Computed values

formula, space group, functional, bulk modulus K [GPa], measured
Nb3TiO8 (niobium titanium oxide), "C2/m, monoclinic", MACE-MPA-0 (machine-learned potential), 213, -
rock-salt TiN, Fm-3m, DFT (PBEsol), 304, bulk modulus 325 GPa (cubic)
cubic perovskite calcium metastannate, "Pm-3m, cubic", DFT (PBE), 148, "CaSnO3 (Pnma): bulk modulus 167.2 GPa (powder, ultrasonic interferometry)"
Co-Pt-Pd-Ni compound Co2PtPdNi4, "Pmmm, orthorhombic", MACE-MPA-0 (machine-learned potential), 203, -
CoNiCu, P3m1, PET-OMat-S (machine-learned potential), 177, -
Y2BiTaO7, Imma, MACE-MPA-0 (machine-learned potential), 152, -
Pt-Mg compound Pt2Mg3, "P6_3/mmc, hexagonal", PET-OMAD-S (machine-learned potential), 77, -
Mo-Cd compound MoCd6, "Fm-3m, cubic", MACE-MPA-0 (machine-learned potential), 77, -